Computed values

Na₂CdGe₂Se₆ (Cc), cell and ions relaxed in r2SCAN+rVV10 / HISS / calculated band gap 2.83 eV
B2 cesium iodide / optB88-vdW / longitudinal speed of sound 2.37 km/s / transverse speed of sound 1.38 km/s / Debye temperature 126 K [experiment: longitudinal speed of sound 2.225 km/s (CsCl type, 286 K, Hill average from single-crystal constants, ultrasonic pulse), transverse speed of sound 1.267 km/s (CsCl structure, polycrystal, derived from elastic constants and density, VRH average), Debye temperature 126 K (CsCl structure, 298 K, from elastic constants)]
CsLiSO4 (Pnma) / r2SCAN / calculated least direct gap 6.11 eV
cerium orthovanadate (CeVO₄) (I4₁/amd) / r2SCAN0, Reuss's bound, as under hydrostatic pressure / bulk modulus 121 GPa [experiment: bulk modulus 112 GPa (powder, high-pressure XRD)]
barium nickel tantalate (Ba₃NiTa₂O₉) (P-3m1) / r2SCAN+U, corrected for spin-orbit coupling / formation energy -3.14 eV per atom
chalcopyrite copper indium telluride / AM05 / longitudinal speed of sound 3.56 km/s / transverse speed of sound 1.88 km/s / Debye temperature 200 K [experiment: longitudinal speed of sound 3.52 km/s (at room temperature, by ultrasonic pulse-echo, on a polycrystal), transverse speed of sound 1.853 km/s (polycrystal, 295 K, ultrasonic pulse-echo), Debye temperature 195 K (chalcopyrite, calorimetric, 0 K value, low-temperature specific heat)]
strontium thiogallate (SrGa₂S₄) (Fddd), using the r²SCAN-relaxed structure / G0W0 from r2SCAN, plus r2SCAN's shift by spin-orbit coupling / calculated least direct gap 4.66 eV
C14 HfMn₂ (P6₃/mmc) / LAK / volume 17.3 Å³ per atom [experiment: volume 14.79 Å³/atom (diffraction)]